First-principles data

With GGA-PBEsol, we obtain for CoNi3Si8 [Cmmm] (+1.5% uniaxial strain along [010]) a unit-cell parameter a of 7.540 Å, a b of 10.83 Å, a cell length c of 3.775 Å, a ρ of 4.953 g/cm^3, an average distance from each atom to its closest neighbor of 2.304 Å and a minimum distance from Co to its nearest neighbors of 2.291 Å.

With r²SCAN, we obtain for AuCuAl [P3m1] (at 9 GPa) a unit-cell parameter a of 2.813 Å, a cell length c of 6.160 Å, a ρ of 11.31 g/cm^3, an average distance from each atom to its closest neighbor of 2.550 Å and an average Au-site bond length (12 nearest neighbors) of 2.751 Å.

Calculations on TaNb3As2P2 [Cm] (-0.8% uniaxial strain along [010]) with GGA-PBE yield a unit-cell parameter a of 12.10 Å, a b of 3.376 Å, a cell length c of 6.847 Å, a ρ of 8.303 g/cm^3, an average distance from each atom to its closest neighbor of 2.559 Å and a minimum distance from As to its nearest neighbors of 2.611 Å.

With r²SCAN+rVV10, we obtain for Sn2Ge2SSe3 [Pm] (at 1.5 GPa) a unit-cell parameter a of 4.448 Å, a b of 3.902 Å, a cell length c of 10.98 Å, a ρ of 5.680 g/cm^3, an average distance from each atom to its closest neighbor of 2.575 Å and a minimum distance from Sn to its nearest neighbors of 2.594 Å.

With PBE+U, we obtain for melilite-type Na2ZnV2O7 a unit-cell parameter a of 8.408 Å and a cell length c of 5.209 Å. Experimentally, it has a = 8.271 Å (X-ray and neutron powder diffraction).

With PBE+U, we obtain for Ni3SnO6 [R3] a unit-cell parameter a of 5.138 Å and a cell length c of 13.82 Å.

With GGA-PBEsol, we obtain for TiWTe8 [P422] a unit-cell parameter a of 6.447 Å, a cell length c of 6.738 Å, a ρ of 7.427 g/cm^3 and an average distance from each atom to its closest neighbor of 2.816 Å.

Calculations on MgSn5O6 [Cm] with r²SCAN+D3(BJ) yield a unit-cell parameter a of 10.81 Å, a b of 5.372 Å, a cell length c of 7.171 Å, a ρ of 5.819 g/cm^3, an average distance from each atom to its closest neighbor of 2.110 Å and a conventional unit cell angle β of 101.9 deg.

With PBE+U, we obtain for NaFeVO4 [Cmcm] a unit-cell parameter a of 5.773 Å, a b of 8.905 Å and a cell length c of 6.980 Å.

With GGA-PBEsol, we obtain for Li5SbO5 [C2/m] (+1.5% uniaxial strain along [001]) a unit-cell parameter a of 9.679 Å, a b of 4.024 Å, a cell length c of 5.892 Å, a ρ of 3.630 g/cm^3, an average distance from each atom to its closest neighbor of 1.980 Å and a minimum distance from Li to its nearest neighbors of 1.959 Å. Measurements on Li5SbO5 (C2/m) find a = 9.724, b = 3.984, c = 5.792 Å (powder neutron diffraction, on the paper's own axes).

With GGA-PBE, we obtain for Cs3ClBr2 [P-6m2] a unit-cell parameter a of 4.998 Å, a cell length c of 13.37 Å, a ρ of 3.409 g/cm^3 and an average distance from each atom to its closest neighbor of 3.629 Å.

Calculations on GeSi4C5 [Cm] with GGA-PBE yield a unit-cell parameter a of 10.39 Å, a b of 3.134 Å, a cell length c of 7.677 Å, a ρ of 3.740 g/cm^3, an average distance from each atom to its closest neighbor of 1.904 Å and a conventional unit cell angle β of 119.5 deg.

Calculations on CuAlSiSe4 [I-4] (+3% biaxial strain in the (001) plane) with GGA-PBE yield a unit-cell parameter a of 5.686 Å, a cell length c of 10.40 Å, a ρ of 4.292 g/cm^3, an average distance from each atom to its closest neighbor of 2.370 Å, a minimum distance from Se to its nearest neighbors of 2.332 Å and a longest Se–neighbour distance in the first coordination sphere of 2.496 Å. Measurements on unstrained CuAlSiSe4 (tetragonal) find a density of 4.23 g/cm³.

With GGA-PBE, we obtain for Cr3Fe3Sn2 [P-6m2] (-2% uniaxial strain along [0001]) a unit-cell parameter a of 5.533 Å, a cell length c of 4.261 Å, a ρ of 8.245 g/cm^3, an average distance from each atom to its closest neighbor of 2.479 Å, a minimum distance from Sn to its nearest neighbors of 2.772 Å and a longest Sn–neighbour distance in the first coordination sphere of 2.831 Å.

With GGA-PBEsol, we obtain for Fe2CoNi [P4/mmm] a unit-cell parameter a of 2.873 Å, a cell length c of 5.329 Å, a ρ of 8.656 g/cm^3 and an average distance from each atom to its closest neighbor of 2.429 Å.

With GGA-PBEsol, we obtain for Mn2GaAlGe2 [P4mm] a unit-cell parameter a of 3.877 Å, a cell length c of 5.793 Å, a ρ of 6.710 g/cm^3, an average distance from each atom to its closest neighbor of 2.506 Å, a minimum distance from Ge to its nearest neighbors of 2.502 Å and a longest Ge–neighbour distance in the first coordination sphere of 2.744 Å.

Calculations on manganese arsenide [Pnma] (-1.5% biaxial strain in the (001) plane) with GGA-PBEsol yield a unit-cell parameter a of 5.339 Å, a b of 3.322 Å, a cell length c of 6.045 Å, a ρ of 8.045 g/cm^3, an average distance from each atom to its closest neighbor of 2.326 Å and a minimum distance from As to its nearest neighbors of 2.326 Å. Experiment gives unstrained MnAs (P63/mmc) a density of 6.18 g/cm³.

Calculations on Zr3S4 [Cmmm] with GGA-PBE yield a unit-cell parameter a of 7.373 Å, a b of 10.20 Å, a cell length c of 3.665 Å, a ρ of 4.844 g/cm^3, an average distance from each atom to its closest neighbor of 2.575 Å and a minimum distance from Zr to its nearest neighbors of 2.549 Å.

With GGA-PBE, we obtain for TiGeSi [C2/c] (+1.5% uniaxial strain along [100]) a unit-cell parameter a of 5.008 Å, a b of 8.458 Å, a cell length c of 5.003 Å, a ρ of 5.372 g/cm^3, an average distance from each atom to its closest neighbor of 2.592 Å and a minimum distance from Si to its nearest neighbors of 2.586 Å.

With GGA-PBEsol, we obtain for NaLiB2F8 [Amm2] a unit-cell parameter a of 6.590 Å, a b of 6.518 Å, a cell length c of 6.344 Å, a ρ of 2.481 g/cm^3, an average distance from each atom to its closest neighbor of 1.533 Å and a minimum distance from B to its nearest neighbors of 1.401 Å.

With GGA-PBEsol, we obtain for CsSnI2Br [P4/mmm] (P4/mmm order) a unit-cell parameter a of 6.149 Å, a cell length c of 5.737 Å, a ρ of 4.481 g/cm^3 and an average distance from each atom to its closest neighbor of 3.218 Å.

Calculations on Sc2In3AlN6 [P2/m] with GGA-PBE yield a unit-cell parameter a of 5.585 Å, a b of 3.220 Å, a cell length c of 7.883 Å, a ρ of 6.388 g/cm^3, an average distance from each atom to its closest neighbor of 2.220 Å and a conventional unit cell angle β of 90.23 deg.

With GGA-PBE, we obtain for Zn4S3Se [R3m] a unit-cell parameter a of 3.902 Å, a cell length c of 38.25 Å, a ρ of 4.313 g/cm^3 and an average distance from each atom to its closest neighbor of 2.370 Å.

With GGA-PBEsol, we obtain for D023 hafnium trialuminide [I4/mmm] (-1% uniaxial strain along [001]) a unit-cell parameter a of 3.975 Å, a cell length c of 16.89 Å, a ρ of 6.457 g/cm^3, an average distance from each atom to its closest neighbor of 2.811 Å, a minimum distance from Hf to its nearest neighbors of 2.812 Å and a longest Hf–neighbour distance in the first coordination sphere of 2.970 Å. In the lab, unstrained HfAl3 (I4/mmm) shows a = 3.99, c = 17.15 Å (X-ray diffraction) and a density of 6.31 g/cm³ (X-ray).